First-principles data

Experimentally, unstrained SrTiO3 (I4/mcm) has a volume of 11.84 Å³/atom (diffraction). With rigid-ion Morse (force field), we obtain for tetragonal SrTiO3 (uniaxially strained by +2% along [100]) (remark: doubtful) a volume of 12 Å³/atom.
Calculations on BaCuO2 [Cmmm] with MACE-MPA-0 (machine-learned potential) yield a volume of 16 Å³/atom.
Experimentally, unstrained SrRuO3 (Pnma) has a volume of 12.08 Å³/atom (diffraction). Calculations on tetragonal SrRuO3 [I4/mcm] (+0.5% equibiaxial strain in (110)) with PET-OMat-S (machine-learned potential) yield a volume of 13 Å³/atom.
With PET-OMat-S (machine-learned potential), we obtain for Ga4Cd [C2/m] a volume of 21 Å³/atom.